1. Hg2Zn4S3Se3 in P3m1: LDA volume 22.0 Å³/atom
2. CoMn in #221: MS-B86bl volume 11.4 Å³/atom
3. Y<sub>2</sub>Hf<sub>2</sub>RuIr<sub>3</sub> in #107: PBEsol volume 18.1 Å³/atom
4. NaBaBiWO<sub>6</sub> in #216: r2SCAN volume 15.2 Å³/atom
5. SrSi2-type BaSi<sub>2</sub>: r2SCAN volume 25.5 Å³/atom; vs experiment: BaSi2 (P-3m1): volume 25.20 Å³/atom (diffraction)
6. CoFe<sub>7</sub> in #225: PET-OMat-S (machine-learned potential) volume 10.6 Å³/atom
7. TiMo6 in R-3m: GAM volume 15.7 Å³/atom
8. ordered In<sub>0.5</sub>Al<sub>0.5</sub>Sb in #115: PBEsol volume 31.6 Å³/atom
9. ordered Nb<sub>0.5</sub>Ta<sub>0.5</sub>Ru<sub>2</sub> in #38: PBEsol volume 15.1 Å³/atom
10. ordered Mg<sub>0.75</sub>Zn<sub>0.25</sub>O in #221, at 10 GPa: r2SCAN volume 8.9 Å³/atom
11. TiSnPtS<sub>6</sub> in #146, at 4 GPa: PET-MAD-S 1.6+D3(BJ) (machine-learned potential) volume 18.8 Å³/atom
12. NaCdI<sub>3</sub> in #12: r2SCAN+D3(BJ) volume 36.1 Å³/atom
13. ordered Sr<sub>0.5</sub>Ca<sub>0.5</sub>O<sub>2</sub> in #5, (001) biaxial strain, ε = +1.5%: r2SCAN volume 14.2 Å³/atom
14. Na<sub>2</sub>AgAuTe<sub>2</sub> in #187: LAK volume 28.4 Å³/atom
15. Ba<sub>6</sub>SrCa<sub>2</sub>Zn<sub>3</sub> in #35: HISS+SOC volume 46.4 Å³/atom
16. rock-salt ZnO in Fm-3m, -0.5% uniaxial strain along [111]: r2SCAN volume 9.7 Å³/atom; vs experiment: unstrained ZnO (P63mc): volume 11.90 Å³/atom (293 K, diffraction)